DFT results

Crystal  Symmetry  Case  Functional  Remark  Result  experiment
hafnium(IV) oxide(100) surface  #137  3.6 Å thick  rVV10  -  ionization energy 6.3 eV  -
wurtzite aluminium arsenide(10-10) surface  #186  10.5 Å thick  PBE+D3(BJ)  -  ionization energy 5.2 eV  AlAs (F-43m): ionisation energy 6 eV
TiHf₂N₃  #12  C substituting for N (CN) (site 2 of 2), 1/15 substitution  GGA-PBEsol  -  substitution energy 1.7 eV  -
rock-salt caesium chloride  -  -  r²SCAN  -  lattice constant a 7.004 Å  a = 7.02 Å (rocksalt)
ordered Sn₀.₅Ge₀.₅O₂(100) surface  #65  9.7 Å thick  HSE06@PBE  -  calculated band gap 2.1 eV  -
BiSbSTe2  R3m  -  LDA (VWN)  -  calculated smallest direct gap 0.157 eV  -
calcium magnesium silicide  #62  -  r²SCAN  doubtful: so small a gap may close between the k-points  calculated band gap 0.1 eV  band gap 0.26 eV (photoemission)
ordered Ga₀.₅Al₀.₅N  #26  Ge substituting for Al (GeAl), 1/8 substitution  PBE+D3  doubtful: it includes the strain energy of another functional's geometry  substitution energy 4.6 eV  -
MgGaInO₄  #160  -  GGA-PBEsol  -  volume 12 Å³ per atom  -
AlRu₂Mo  #225  In substituting for Al (InAl), 1/8 substitution  LDA  -  density of states within about 0.4 eV of the Fermi level 0.776 states/eV per atom  -
ordered W₀.₅Mo₀.₅B  #119  -  MACE-MPA-0 (machine-learned potential)  -  elastic constant C44 246.8 GPa  -
GeBiInTe₄  #160  atomically thin sheet, 2-layer-thick film  HSE  -  calculated band gap 0.6 eV  -
CuNi₂Ir(110) surface  #47  8.5 Å thick  LDA  doubtful: it includes the strain energy of another functional's geometry  surface energy 2.8 J/m²  -
NiPt₂CoSi₂(11-20) surface  #160  5.7 Å thick  GGA-PBEsol  -  surface energy 2.1 J/m²  -
Hg₂K  #74  neutral vacant Hg site (VHg), 24-atom host supercell  r²SCAN  -  density of states within about 0.4 eV of the Fermi level 0.441 states/eV per atom  -
α-molybdenum diboride(11-20) surface  -  10.6 Å thick  r²SCAN  -  work function 5.3 eV  -